First-principles data

PtVGeSi [Pm] was studied in PET-OMat-S (machine-learned potential) (remark: without LO-TO splitting), where its highest optical phonon frequency at Γ equals 403 cm^-1. Within PBE+D3(BJ), wurtzite AlN [P63mc] (remark: without LO-TO splitting) is found to have a highest optical phonon frequency at Γ of 725 cm^-1. When AlN (F-43m) is measured, the highest zone-centre phonon is 646 cm⁻¹ (film, infrared spectroscopic ellipsometry).